Calculated properties

PET-OMat-S (machine-learned potential) run on rhombohedral Zn2AgB (R3m) (remark: without LO-TO splitting) finished: ω_max(Γ) = 468 cm^-1
PBEsol run on ZrGeO4 (I41/amd) (remark: without LO-TO splitting) finished: ω_max(Γ) = 882 cm^-1; vs observed: ZrGeO4 (I41/a): highest zone-centre phonon = 802 cm⁻¹ (powder, Raman spectroscopy)